Calculated properties

AM05 gives antifluorite potassium telluride ([001]–[110] shear strain: +2.25%) an E_strain of 0.469 meV atom⁻¹ and a shearing stress of 0.147 GPa.
vdW-DF gives Pt2TlZn (space group P4/mmm, tetragonal) (lattice parameters set to Pt2CdZn values) a mean density of states in a window of roughly ±0.2 eV centred on EF of 0.386 states/eV per atom and a mean Fermi velocity ⟨vF⟩ of 6.063 10⁵ m/s.
DFT (PBEsol) gives MoTiN2 (space group R3m, rhombohedral) (remark: doubtful) a Drude plasma energy ħω_p along the c axis of 1.942 eV and a ρ0 × λ (∥ c) of 35.34 10⁻¹⁶ Ω m².
DFT (PBEsol) predicts that Hf4CN3 (space group R-3m) (+1% uniaxial strain along [0001]) has an average volume per atom of 11.6 Å3/atom.
DFT (PBEsol) gives IrPt3Ni4Si8 (space group Pm, monoclinic) a calculated electronic band gap of 0.00 eV.
DFT (PBEsol) gives cuprous sulfide (Cu2S) (space group I4_1/amd, tetragonal) ((001) plane strained biaxially by +0.75%) a calculated electronic band gap of 0.00 eV. In experiments on unstrained Cu2S (phase not stated), the band gap is 1.21 eV.
DFT (PBE) gives Ti3MoSi3Ge (space group Pm, monoclinic) a formation enthalpy of -0.57 eV atom⁻¹.
DFT (PBE) predicts that BaFe2P2I2 (space group Immm) (spins alternating (110) planes) has a net magnetic moment μ of 0.00 μ_B/atom.
HSE06+D3(BJ) predicts that Si2As3PO14 (space group P1) has a calculated electronic band gap of 4.67 eV.
DFT-LDA gives ordered Hf0.5Ti0.5Si (space group P2_1/m, monoclinic) (uniaxially strained by -1% along [010]) a calculated electronic band gap of 0.00 eV.
DFT (PBE) predicts that Ba2ScTaO6 (space group Pmm2, orthorhombic) has a cell parameter a of 4.126 Å, a cell length b of 8.379 Å, a unit-cell parameter c of 4.158 Å, a D_calc of 6.892 g/cm^3 and an average nearest-neighbor distance ⟨dNN⟩ of 2.170 Å.
optB88-vdW gives ordered In0.25Ga0.75Se0.5S0.5 (space group P3m1, trigonal) ((0001) plane strained biaxially by -0.75%) an average volume per atom of 25.2 Å3/atom.
DFT (PBEsol) predicts that CaCuSe2 (space group P4/mmm, tetragonal) has an average volume per atom of 22.3 Å3/atom.
vdW-DF predicts that ordered Na0.5Li0.5TaO3 (space group R3, rhombohedral) (remark: doubtful: it includes the strain energy of another functional's geometry) has a formation enthalpy of -2.90 eV atom⁻¹.
GFN1-xTB (tight binding) predicts that ordered Ge0.25Si0.75 (space group P3m1, trigonal) ((0001) plane strained biaxially by -1.2%) has a calculated electronic band gap of 0.27 eV.
DFT (PBEsol) predicts that ordered W0.75Mo0.25Ge0.5Si1.5 (space group C2/m, monoclinic) has a mean density of states in a window of roughly ±0.4 eV centred on EF of 0.169 states/eV per atom.
DFT (PBE) gives ordered Cd0.25Zn0.75S (space group P3m1, trigonal) a calculated Eg (direct) of 1.651 eV. In experiments on Cd0.25Zn0.75S (alloy, P63mc), the band gap is 3.2 eV (film, optical absorption).
GW (G0W0 from PBE) gives ZrPtGe (space group F-43m) a calculated electronic band gap of 1.56 eV.
DFT-LDA gives cubic zirconium dioxide a direction-averaged hole mass mh (harmonic mean) of 0.699 mₑ.
PET-OMat-S (machine-learned potential) predicts that Fe5Pt3Ni2 (space group P4/mmm, tetragonal) has a formation enthalpy of -0.14 eV atom⁻¹.
DFT (PBEsol) gives ScZrCu2 (space group Pm, monoclinic) a mean density of states in a window of roughly ±0.2 eV centred on EF of 0.785 states/eV per atom and a mean Fermi velocity ⟨vF⟩ of 2.028 10⁵ m/s.
DFT (PBEsol) gives Ba2SnTiO6 (space group Amm2, orthorhombic) an electron effective mass of 0.42 mₑ.
r2SCAN meta-GGA predicts that WTa3STe7 (space group Pm) (remark: doubtful: it includes the strain energy of another functional's geometry) has a formation enthalpy of -0.36 eV atom⁻¹.
PET-OMAD-S (machine-learned potential) predicts that ZrAgZnC2 (space group I-4m2, tetragonal) ((001) plane strained biaxially by -1.6%) has an E_strain of 5.499 meV atom⁻¹ and an average in-plane normal stress (+ tensile, − compressive) of -3.055 GPa.